Benchmark for RbGeB3O7 (Pna21)

Volume. Calculations give 12.95 Å³/atom with r2SCAN. In the lab it is 12.83 Å³/atom (293 K, diffraction).